DFT results

Ti3Ir2Si3 (P-62m), on the lattice of Ti3Ir2Ge3 by PBEsol -> near-Fermi-level density of states (DOS, window half-width ≈ 0.2 eV) 0.743 states/eV per atom
B₄AlN₂As₃ (R3m, #160) by PBEsol -> near-Fermi-level density of states (DOS, window half-width ≈ 0.2 eV) 0.068 states/eV per atom
FePd (I4₁/amd, #141), -0.5% (001) biaxial strain by r2SCAN -> near-Fermi-level density of states (DOS, window half-width ≈ 0.2 eV) 0.904 states/eV per atom, average electron speed at the Fermi level 3.131 10⁵ m/s, spin polarization P close to the Fermi level -72.70 %, largest local spin magnetic moment μ_spin 3.282 μ_B, energy difference ΔE with respect to the unstrained lattice 0.406 meV atom⁻¹, average in-plane stress (tensile positive) -0.988 GPa; vs lab value: unstrained FePd (P4/mmm): ordered moment 3.01 μB (powder, for Fe, neutron diffraction at room temperature)
Al₄NP₂Sb (P3m1, #156), cell parameters taken from Ga₄NP₂Sb by r2SCAN+SOC -> near-Fermi-level density of states (DOS, window half-width ≈ 0.2 eV) 0.076 states/eV per atom
Nb4CN (I-4m2) by AM05 -> near-Fermi-level density of states (DOS, window half-width ≈ 0.2 eV) 0.764 states/eV per atom
CoPtSi₄ (P4/mmm, #123), P = 6 GPa by HISS+SOC -> near-Fermi-level density of states (DOS, window half-width ≈ 0.2 eV) 0.191 states/eV per atom
BaYB2O6 (R-3) by PBEsol+SOC -> near-Fermi-level density of states (DOS, window half-width ≈ 0.2 eV) 0.847 states/eV per atom
Fe2CoSi (F-43m), on the lattice of Fe2CoGe by HSE06 -> near-Fermi-level density of states (DOS, window half-width ≈ 0.2 eV) 0.662 states/eV per atom, spin polarization P close to the Fermi level -64.16 %, largest local spin magnetic moment μ_spin 3.095 μ_B
Mo₂SSeTe₂ (Pm, #6) by optB88-vdW -> near-Fermi-level density of states (DOS, window half-width ≈ 0.2 eV) 0.280 states/eV per atom
Ba₂SrMg (P4/mmm, #123), cell parameters taken from Ba₂SrZn by HSE12s -> near-Fermi-level density of states (DOS, window half-width ≈ 0.2 eV) 1.207 states/eV per atom
Pd5GeP (P4/mmm) by PBEsol -> near-Fermi-level density of states (DOS, window half-width ≈ 0.2 eV) 0.429 states/eV per atom, G_Hill 53.91 GPa, aggregate Young's modulus Y (VRH) 147.7 GPa, elastic stiffness coefficient c11 250.4 GPa, elastic stiffness coefficient c12 190.0 GPa, elastic stiffness coefficient c13 141.1 GPa
Pt2Cu (I4/mmm) by r2SCAN -> near-Fermi-level density of states (DOS, window half-width ≈ 0.2 eV) 1.154 states/eV per atom, average electron speed at the Fermi level 3.698 10⁵ m/s, free-carrier plasma energy averaged over all directions 6.805 eV, free-carrier plasma energy in the ab plane 7.315 eV, Drude plasma energy ħω_p along the c axis 5.649 eV, ⟨ρλ⟩ (orientational average) 5.953 10⁻¹⁶ Ω m²
WMo₂Mn (F4̄3m, #216) by HSE06 -> near-Fermi-level density of states (DOS, window half-width ≈ 0.2 eV) 0.548 states/eV per atom, average electron speed at the Fermi level 4.299 10⁵ m/s, G_Hill 141.6 GPa, aggregate Young's modulus Y (VRH) 364.9 GPa, elastic stiffness coefficient c11 508.3 GPa, elastic stiffness coefficient c12 178.1 GPa
CuAl7 (C2/m) by SCAN -> near-Fermi-level density of states (DOS, window half-width ≈ 0.2 eV) 0.355 states/eV per atom
In₂Ga₃N₄Sb (R3m, #160) by r2SCAN -> near-Fermi-level density of states (DOS, window half-width ≈ 0.2 eV) 0.107 states/eV per atom
TiZr₅C₃ (R3, #146) by r2SCAN -> near-Fermi-level density of states (DOS, window half-width ≈ 0.2 eV) 0.599 states/eV per atom
VMo2W3 (P4/mmm) by r2SCAN -> near-Fermi-level density of states (DOS, window half-width ≈ 0.2 eV) 0.452 states/eV per atom
IrGe (P4/nmm, #129) by BLYP -> near-Fermi-level density of states (DOS, window half-width ≈ 0.2 eV) 0.801 states/eV per atom, average electron speed at the Fermi level 4.214 10⁵ m/s
Mg₂HfZrPt₄ (P4/mmm, #123) by r2SCAN -> near-Fermi-level density of states (DOS, window half-width ≈ 0.2 eV) 0.464 states/eV per atom
Ir₂Ni₂GeSi (P4mm, #99) by PBEsol -> near-Fermi-level density of states (DOS, window half-width ≈ 0.2 eV) 0.853 states/eV per atom, G_Hill 59.70 GPa, aggregate Young's modulus Y (VRH) 165.8 GPa, elastic stiffness coefficient c11 298.3 GPa, elastic stiffness coefficient c12 220.6 GPa, elastic stiffness coefficient c13 204.7 GPa
SrMgZn₂Ga (Imm2, #44) by PBEsol -> near-Fermi-level density of states (DOS, window half-width ≈ 0.2 eV) 0.535 states/eV per atom, G_Hill 23.01 GPa, aggregate Young's modulus Y (VRH) 59.62 GPa, free-carrier plasma energy averaged over all directions 5.788 eV, ⟨ρλ⟩ (orientational average) 10.94 10⁻¹⁶ Ω m², VRH Poisson's ratio 0.296
NbMo₂ (Cmcm, #63), P = 6 GPa by TPSS -> near-Fermi-level density of states (DOS, window half-width ≈ 0.2 eV) 0.508 states/eV per atom
Zr₂SSe₂Te (P3m1, #156) by rev-vdW-DF2 -> near-Fermi-level density of states (DOS, window half-width ≈ 0.2 eV) 0.221 states/eV per atom
VPd₇ (I4/mmm, #139), -1% uniaxial strain parallel to [110] by r2SCAN+rVV10 -> near-Fermi-level density of states (DOS, window half-width ≈ 0.2 eV) 0.925 states/eV per atom
Ge3Si2C (I-4m2) by LDA -> near-Fermi-level density of states (DOS, window half-width ≈ 0.2 eV) 0.054 states/eV per atom, G_Hill 65.02 GPa, aggregate Young's modulus Y (VRH) 159.6 GPa, elastic stiffness coefficient c11 182.1 GPa, elastic stiffness coefficient c12 41.92 GPa, elastic stiffness coefficient c13 63.28 GPa
TaTiSi₄ (Cm, #8) by WC -> near-Fermi-level density of states (DOS, window half-width ≈ 0.2 eV) 0.440 states/eV per atom
LaCuO3 (R-3c), +1.2% uniaxial strain along [11-20] by PBEsol -> near-Fermi-level density of states (DOS, window half-width ≈ 0.2 eV) 0.266 states/eV per atom, energy difference ΔE with respect to the unstrained lattice 0.349 meV atom⁻¹, tension-positive uniaxial stress 1.302 GPa
TaNiSi (F4̄3m, #216) by PBEsol -> near-Fermi-level density of states (DOS, window half-width ≈ 0.2 eV) 0.745 states/eV per atom, average electron speed at the Fermi level 3.787 10⁵ m/s, G_Hill 79.31 GPa, aggregate Young's modulus Y (VRH) 210.5 GPa, elastic stiffness coefficient c11 305.1 GPa, elastic stiffness coefficient c12 151.4 GPa
Ti₃S₄Te₂ (P3̄m1, #164) by r2SCAN+rVV10 -> near-Fermi-level density of states (DOS, window half-width ≈ 0.2 eV) 0.354 states/eV per atom, G_Hill 23.40 GPa, aggregate Young's modulus Y (VRH) 57.73 GPa, elastic stiffness coefficient c11 115.5 GPa, elastic stiffness coefficient c12 28.40 GPa, elastic stiffness coefficient c13 11.10 GPa
Cu₃AsSe₄ (P4̄3m, #215), P = 0.5 GPa by r2SCAN -> near-Fermi-level density of states (DOS, window half-width ≈ 0.2 eV) 0.361 states/eV per atom
W₂TiSiC₄ (P3m1, #156), (0001)-plane biaxial strain: +2%, cell clamped out of plane by r2SCAN -> near-Fermi-level density of states (DOS, window half-width ≈ 0.2 eV) 0.484 states/eV per atom, energy difference ΔE with respect to the unstrained lattice 14.11 meV atom⁻¹, average in-plane stress (tensile positive) 8.810 GPa
SrSc₂In₃ (P4/mmm, #123) by PBEsol -> near-Fermi-level density of states (DOS, window half-width ≈ 0.2 eV) 0.721 states/eV per atom, free-carrier plasma energy averaged over all directions 3.095 eV, free-carrier plasma energy in the ab plane 3.516 eV, Drude plasma energy ħω_p along the c axis 2.005 eV, ⟨ρλ⟩ (orientational average) 22.04 10⁻¹⁶ Ω m², ρλ figure of merit for basal-plane transport 16.89 10⁻¹⁶ Ω m²